First-principles data

## ZnInGaTe2Se2 (C2)
r2SCAN meta-GGA results
mean atomic volume: 29.2 Å^3/atom

## anti-CdCl2-type Y2C, +1.5% [11-20]/[1-100] shear strain
r2SCAN meta-GGA results
remark: without LO-TO splitting
top zone-centre optical mode: 402 1/cm

## tetragonal ZnMg2O3 (I4/mmm, No. 139), uniaxially strained by +2.4% along [110]
r2SCAN meta-GGA results
average lattice thermal conductivity at room temperature: 18.68 W/mK
lattice thermal conductivity κ⊥ (normal to c) at room temperature: 21.00 W/mK
average lattice thermal conductivity of the isotopically pure crystal at room temperature: 19.18 W/mK

## diamond (C), biaxially strained by -1.2% in the (110) plane
DFT (PBEsol) results
mean atomic volume: 5.5 Å^3/atom
measured: unstrained C (Fd-3m): volume = 5.67 Å³/atom (diffraction)

## monoclinic HfSnSi2O8 (P2/m, No. 10)
DFT-LDA results
harmonic average of the effective mass of holes over crystal directions: 1.490 mₑ

## hexagonal InZnTi4C2 (P-6m2, No. 187)
PET-OMAD-S (machine-learned potential) results
C44: 63.48 GPa
ν_VRH: 0.246
speed of sound (longitudinal, polycrystalline): 6.241 km s⁻¹
aggregate shear-wave velocity VS: 3.620 km s⁻¹
Debye temperature ΘD from the average sound velocity: 496.4 K

## tetragonal AgLaSi (I4_1md, No. 109)
r2SCAN+SOC results
enthalpy of formation: -0.58 eV per atom

## CaAl2Si2-type BaCd2As2 (P-3m1), at 2 GPa
HSE06 hybrid DFT results
computed direct gap Eg,dir: 1.084 eV
measured: BaCd2As2 (P-3m1) at ambient pressure: band gap = 0.73 eV (powder, photoluminescence)

## monoclinic Zn3Sr2BaO6 (C2, No. 5)
SevenNet-l3i5 (machine-learned potential) results
aggregate shear-wave velocity VS: 2.450 km s⁻¹
Debye temperature ΘD from the average sound velocity: 322.4 K

## hexagonal In3RhSc3Si2 (P-62m, No. 189)
HSE06 hybrid DFT results
mean atomic volume: 19.3 Å^3/atom

## rhombohedral MgCd6S7 (R3m, No. 160)
GW (G0W0 from r2SCAN) results
computed Eg: 2.35 eV

## tetragonal HgRh2Nb (I4/mmm, No. 139), biaxially strained by -2% in the (001) plane
BEEF-vdW results
D(E) averaged from about 0.2 eV below to about 0.2 eV above EF: 0.470 states/eV per atom
⟨vF⟩: 5.373 10⁵ m/s
ΔE vs. the undeformed cell: 8.473 meV per atom
avg. in-plane stress (+ = tension): -4.047 GPa

## tetragonal MgCaS2 (P4/mmm, No. 123)
DFT (PBEsol) results
static k value: 21.2

## tetragonal ordered GaP0.5Sb0.5 (I-42d, No. 122)
TASK results
computed Eg: 1.64 eV

## CdHgSb2As2 (Pm)
r2SCAN-L results
D(E) averaged from about 0.4 eV below to about 0.4 eV above EF: 0.374 states/eV per atom

## rhombohedral ordered LiMg0.5Zn0.5N (R3m, No. 160)
DFT (PBEsol) results
remark: without LO-TO splitting
top zone-centre optical mode: 552 1/cm